{"compound": "zinc selenide", "space_group": "F-43m, #216", "system": "in the ZnS lattice", "method": "PBEsol", "average electron effective mass [m_e]": 0.12, "measured": "unstrained ZnSe (zincblende, F-43m): electron mass 0.14 m_e"}
{"compound": "K₄IF₃", "space_group": "Pm-3m, #221", "method": "PBEsol", "average electron effective mass [m_e]": 0.50}
{"compound": "wurtzite AlN", "space_group": "P63mc", "method": "optB88-vdW", "average electron effective mass [m_e]": 0.32}
{"compound": "zinc-blende ZnTe", "method": "PBE+SOC", "average electron effective mass [m_e]": 0.08, "measured": "electron mass 0.124 m_e (conduction band edge)"}
{"compound": "C", "space_group": "Fd-3m", "system": "-2% biaxial strain in the (001) plane", "method": "LDA", "average electron effective mass [m_e]": 0.40, "measured": "unstrained C (diamond, Fd-3m): electron mass 0.386 m_e (single crystal, conductivity, time-resolved cyclotron resonance)"}
{"compound": "antifluorite sodium selenide", "space_group": "Fm-3m, #225", "method": "PW91", "average electron effective mass [m_e]": 0.23}
{"compound": "AlGa₂PSb₂", "space_group": "I-4m2, #119", "method": "rSCAN", "average electron effective mass [m_e]": 0.19}
{"compound": "BeCdSSe", "space_group": "P3m1", "system": "-2.25% biaxial strain in the (0001) plane, other dimensions held", "method": "PBEsol", "average electron effective mass [m_e]": 0.15}
{"compound": "3C-silicon carbide", "system": "uniaxial strain ε = +2.4% along [110]", "method": "WC", "remark": "doubtful: differences from other cells or methods may come from unequal k-meshes, smearings or other settings", "average electron effective mass [m_e]": 0.30, "measured": "unstrained SiC (3C, F-43m): electron mass 0.32 m_e (conductivity)"}
{"compound": "hexagonal Na3Sb", "space_group": "P63/mmc", "system": "-1% biaxial strain in the (0001) plane", "method": "LDA", "average electron effective mass [m_e]": 0.07}
{"compound": "silver gallium sulfide", "space_group": "I-42d, #122", "system": "in the AgGaSe₂ lattice", "method": "PBEsol", "average electron effective mass [m_e]": 0.10}
{"compound": "wurtzite zinc sulfide", "method": "WC", "average electron effective mass [m_e]": 0.17, "measured": "electron mass 0.28 m_e (experimental value quoted from Madelung's 1992 compilation)"}
{"compound": "cubic barium chloride", "space_group": "Fm-3m, #225", "system": "external pressure of 2 GPa", "method": "LDA", "average electron effective mass [m_e]": 0.81}
{"compound": "half-Heusler TiNiSn", "space_group": "F-43m", "system": "at 2.5 GPa", "method": "MS2", "average electron effective mass [m_e]": 0.68, "measured": "TiNiSn (half-Heusler, F-43m): electron mass 1.9 m_e (polycrystal, 1.3e+19 carriers per cm³, 298 K, density-of-states, derived from Seebeck coefficient and carrier density, minor Ti6Sn5 and Sn phases, Seebeck and Hall)"}
{"compound": "CaCN2", "space_group": "R-3m", "system": "-0.8% biaxial strain in the (0001) plane", "method": "r²SCAN", "average electron effective mass [m_e]": 0.59}
{"compound": "cristobalite-like boron phosphate", "system": "+2% equibiaxial strain in (100)", "method": "GLLB-SC", "average electron effective mass [m_e]": 0.60}
{"compound": "AuScC", "space_group": "P6₃mc, #186", "method": "LAK", "average electron effective mass [m_e]": 0.33}
{"compound": "AlBP₂", "space_group": "P3m1, #156", "system": "+0.5% equibiaxial strain in (11-20)", "method": "LDA", "remark": "doubtful: the gap is so narrow that the bands may be inverted", "average electron effective mass [m_e]": 0.28}
{"compound": "AlCaSiH", "space_group": "P3m1, #156", "system": "-3% equibiaxial strain in (0001)", "method": "GLLB-SC", "average electron effective mass [m_e]": 0.34}
{"compound": "NaH", "space_group": "Fm-3m", "method": "PBEsol", "average electron effective mass [m_e]": 0.46}
{"compound": "ordered Ga₀.₅Al₀.₅N", "space_group": "P3m1, #156", "system": "-1% equibiaxial strain in (11-20)", "method": "PBEsol", "average electron effective mass [m_e]": 0.24}
{"compound": "ZnKP", "space_group": "P-6m2, #187", "method": "PBEsol", "average electron effective mass [m_e]": 0.14}
{"compound": "KNa3O2", "space_group": "Pn-3m", "method": "PBE", "average electron effective mass [m_e]": 0.33}
{"compound": "boron arsenate", "space_group": "I-4, #82", "system": "in the BPO₄ lattice", "method": "PBE+D3(BJ)", "average electron effective mass [m_e]": 0.66}